Calculated properties

DFT-PBEsol predicts that tetragonal NiAgRu₂ in I4/mmm, tetragonal has a Debye temperature from elastic constants of 376.4 K. DFT-r2SCAN gives trigonal TiHfCN in P3m1, trigonal a Debye temperature from elastic constants of 589.5 K. DFT-PBEsol predicts that SrSi2 in P-3m1 has a Debye temperature from elastic constants of 372.6 K. Experimentally, SrSi2 (P4332) has a Debye temperature of 380 K (polycrystal, from elastic constants, quoted from Hashimoto et al.). DFT-PBEsol gives tetragonal Al₃BN₂P₂ in P4̄m2, tetragonal a Debye temperature from elastic constants of 793.1 K. DFT-PBEsol gives trigonal NiRhAl in P3m1, trigonal a Debye temperature from elastic constants of 472.9 K. DFT-PBEsol predicts that orthorhombic Sr₂Si in Pnma, orthorhombic has a Debye temperature from elastic constants of 238.1 K. DFT-PBEsol predicts that tetragonal InGaN₂ in P4̄m2, tetragonal (+1.2% [001] uniaxial strain) has a Debye temperature from elastic constants of 466.6 K. DFT-PBEsol predicts that tetragonal RuNiSi₂ in P4/mmm, tetragonal has a Debye temperature from elastic constants of 477.6 K. DFT-PBEsol gives rhombohedral CaCS₃ in R3̄c, rhombohedral a Debye temperature from elastic constants of 276.2 K. PET-OMAD-S (machine-learned potential) predicts that GaBP2 in P-4m2 has a Debye temperature from elastic constants of 569.4 K. DFT-r2SCAN predicts that β-tin Si in I4₁/amd, tetragonal has a Debye temperature from elastic constants of 583.2 K. As measured, Si (cubic, Fd-3m) has a Debye temperature of 645 K (single crystal). DFT-PBEsol predicts that tetragonal WMo₂Pt in P4/mmm, tetragonal has a Debye temperature from elastic constants of 389.0 K. DFT-PBEsol predicts that tetragonal ScGa₂AlN₄ in P4̄2m, tetragonal has a Debye temperature from elastic constants of 582.0 K. DFT-PBEsol predicts that tetragonal CuPt in P4/mmm, tetragonal has a Debye temperature from elastic constants of 291.9 K. In experiments on CuPt (R-3m), the Debye temperature is 313.6 K (calorimetric, specific heat below 30 K). DFT-PBEsol predicts that wurtzite ZnTe (pressure: 3 GPa) has a Debye temperature from elastic constants of 221.3 K. Experiment gives ZnTe (zincblende, F-43m) at ambient pressure a Debye temperature of 223 K (from elastic constants, low-temperature limit). DFT-PBEsol predicts that AlB2-type ZrB₂ in P6/mmm, hexagonal has a Debye temperature from elastic constants of 944.9 K. In experiments on it, the Debye temperature is 910 K. PET-OMAD-S (machine-learned potential) predicts that ZnSe in Cmc21 has a Debye temperature from elastic constants of 274.8 K. Experiment gives ZnSe (F-43m) a Debye temperature of 289 K (calorimetric, low-temperature heat capacity). PET-OMAD-S (machine-learned potential) predicts that BaAl4 in Fmmm has a Debye temperature from elastic constants of 316.9 K. PET-OMAD-S (machine-learned potential) predicts that monoclinic TlBiTe₂ in C2/m, monoclinic has a Debye temperature from elastic constants of 149.7 K. PET-OMAD-S (machine-learned potential) gives tetragonal Sr₂CaNSb in P4/mmm, tetragonal a Debye temperature from elastic constants of 339.9 K. DFT-PBEsol gives orthorhombic RuW₂MoC₄ in Pmm2, orthorhombic a Debye temperature from elastic constants of 683.4 K. DFT-r2SCAN gives cubic Ir₂Sb in Fm3̄m, cubic a Debye temperature from elastic constants of 273.4 K. DFT-PBEsol gives TiSiC2 in P-4m2 a Debye temperature from elastic constants of 592.8 K. DFT-r2SCAN predicts that α-Ti in P6₃/mmc, hexagonal has a Debye temperature from elastic constants of 436.4 K. Experimentally, Ti (P63/mmc) has a Debye temperature of 420 K (compiled low-temperature limit). DFT-PBEsol gives tetragonal HfZrCO in P4/mmm, tetragonal a Debye temperature from elastic constants of 521.5 K. DFT-r2SCAN gives face-centered cubic Pt a Debye temperature from elastic constants of 206.0 K. When Pt (Fm-3m) is measured, the Debye temperature is 225 K. DFT-PBEsol gives orthorhombic SnGeO₄ in Cmmm, orthorhombic a Debye temperature from elastic constants of 602.0 K. DFT-PBEsol predicts that hexagonal MoP has a Debye temperature from elastic constants of 603.9 K. Measurements on it find a Debye temperature of 573 K (hexagonal WC-type, single crystal, calorimetric, specific heat). PET-OMAD-S (machine-learned potential) gives tetragonal LaPd₂Pb in P4/mmm, tetragonal a Debye temperature from elastic constants of 139.7 K. DFT-PBEsol predicts that TaVC in P3m1 has a Debye temperature from elastic constants of 489.3 K. PET-MAD-S 1.6 (machine-learned potential) predicts that orthorhombic GaAlNP in Pmm2, orthorhombic has a Debye temperature from elastic constants of 571.4 K. DFT-PBEsol gives orthorhombic HfAl₃ in Fmmm, orthorhombic a Debye temperature from elastic constants of 479.6 K.